Calculated properties

[PBEsol] hcp elemental cadmium (10-10) surface, 10.2 Å slab: mean distance to the nearest neighbour = 2.933 Å, distance between the film's outermost nuclei = 8.144 Å, shortest distance between two atoms = 2.933 Å
[r2SCAN] PtSe2 (platinum(IV) selenide), neutral platinum-on-selenium antisite in a sheet, platinum-rich, 36 atoms/cell (remark: doubtful: it includes the strain energy of another functional's geometry): formation energy = 1.4 eV
[HSE06@PBE] diamond cubic Si (Fd-3m), (111) surface, 12.5 Å film, hydrogen-capped: ionization potential = 5.1 eV
[PBEsol] monoclinic disilver carbonate: volume = 12 Å³/atom [lab value: volume = 12.57 Å³/atom (diffraction)]
[MACE-MPA-0 (machine-learned potential)] Si3Ge (P-4m2): volume = 21 Å³/atom
[AM05] rhombohedral Ag6BiSbSe6 (R3, rhombohedral): highest zone-centre vibration of the computed cell = 204.9 cm⁻¹, energy of mixing from Ag3SbSe3 and Ag3BiSe3 in the R3c structure = -4.391 meV/atom
[r2SCAN] TiP-type zirconium monoarsenide (11-20) surface, 7.6 Å slab: density of states within about 0.2 eV of the Fermi level = 0.540 states/eV per atom
[PBEsol] TeSe5 (P1), Bi substituting for Se (site 3 of 5), 1 in 25: calculated gap between filled and empty levels = 0.000 eV
[LDA] tetragonal Hf3Si2 (1 0 0) surface (P4/mbm, tetragonal), 3.5 Å slab: work function = 4.1 eV
[PBEsol] tetragonal ordered In0.8Al0.2P (I-4, tetragonal), tellurium incorporated on the phosphorus sublattice (next to 4 In), 1 out of 15: lattice constant a = 9.252 Å, lattice constant c = 5.838 Å, mean distance from the doped site to its 4 nearest neighbours = 2.846 Å, change in volume per atom = 2.987 %
[PET-OMat-S (machine-learned potential)] GdCl3 (P63/m), (0001) surface, 4.0 Å film: surface energy = 0.0 J/m2
[PBE+rVV10L] LaRu2P2 (I4/mmm), (101) surface, 11.3 Å film (remark: doubtful: it includes the strain energy of another functional's geometry): surface energy = 1.8 J/m2
[PBE] trigonal Mg2S3Se3SnZn3 (P31m, trigonal): calculated smallest direct gap = 1.189 eV
[PBEsol] rhombohedral Ag3Au (R-3m, rhombohedral): density of states within about 0.2 eV of the Fermi level = 0.267 states/eV per atom, mean Fermi velocity = 13.34 10⁵ m/s
[HSE06@PBE] tetragonal yttrium oxide fluoride: calculated band gap = 6.7 eV [lab value: YOF (R-3m): band gap = 7.2 eV (powder)]
[LDA] TiSi4C5 (R3m), B substituting for C (site 2 of 5), 1 in 20 (remark: doubtful: it includes the strain energy of another functional's geometry): substitution energy = 1.9 eV